Calculated properties

[rev-vdW-DF2] VMoO5 [P4/n], +2.4% biaxial strain in the (001) plane, other dimensions held: density of states within about 0.4 eV of the Fermi level = 0.241 states/eV per atom, spin polarisation near the Fermi level = 25.62 %, largest spin moment on one atom = 0.606 μB, energy relative to the unstrained cell = 4.351 meV/atom, mean in-plane stress, positive in tension = 3.191 GPa; vs experiment: unstrained VMoO5 (P4/n): ordered moment 0.41 μB (for V, 2 K, neutron powder diffraction)
[PBE] cubic ScHfMn4 [No. 216]: net magnetic moment = 0.38 μB/atom
[PET-OMAD-S (machine-learned potential)] trigonal Sn3C2Ge [No. 156]: bulk modulus = 89 GPa
[r2SCAN] orthorhombic BiGaS2Te [No. 44]: volume = 33.2 Å³/atom
[RPBE] TiPtSSe3 [P3m1]: density of states within about 0.2 eV of the Fermi level = 0.309 states/eV per atom
[MACE-MPA-0 (machine-learned potential)] cubic titanium(IV) carbide [No. 225], cell parameters taken from TiN: bulk modulus = 361 GPa; vs experiment: unstrained TiC (rock-salt, Fm-3m): bulk modulus 242 GPa
[PBEsol] tetragonal Ba2SnTiO6 [No. 123], at 2 GPa (remark: doubtful): mean electron effective mass = 0.65 m_e
[r2SCAN] LaZrBr2, sheet, in-plane strain: +2.4%, biaxial: density of states within about 0.2 eV of the Fermi level = 1.070 states/eV per atom, energy relative to the unstrained cell = 7.572 meV/atom, mean in-plane stress, positive in tension = 1.715 N/m
[PBEsol] rhombohedral In3Al2NSb4 [No. 160], cell parameters taken from In3Al2NAs4: mean distance to the nearest neighbour = 2.403 Å, mean distance from the Sb site to its 4 nearest neighbours = 2.547 Å
[LDA] tetragonal Ge3Sn [No. 115], (100) in-plane biaxial strain of +2%: density of states within about 0.2 eV of the Fermi level = 0.070 states/eV per atom, energy relative to the unstrained cell = 7.705 meV/atom, mean in-plane stress, positive in tension = 2.413 GPa
[PET-OMat-S (machine-learned potential)] In3Ga2Al2As7 [R3m], -1% biaxial strain in the (0001) plane: energy relative to the unstrained cell = 2.038 meV/atom, mean in-plane stress, positive in tension = -1.256 GPa
[LDA] Al2AsSb [P3m1]: mean electron effective mass = 0.11 m_e